DFT results

1. Pb₄SnS₅ (space group R3̄m): HSE06 theoretical band gap Eg 0.60 eV; vs measured: Pb0.8Sn0.2S (alloy, Pnma): band gap = 1.22 eV (295 K, diffuse reflectance)
2. ordered Hf₀.₇₅Ti₀.₂₅S₂ (space group R3̄m): rSCAN me* 0.63 mₑ
3. ordered Ba₀.₂₅Sr₀.₇₅PtTe (space group C2/m), +1% uniaxial strain along [010], other dimensions held: HSE06 theoretical band gap Eg 0.00 eV
4. HfVIr₆ (space group Fm3̄m): MS1 average DOS within approximately ±0.2 eV of the Fermi level 0.530 states/eV per atom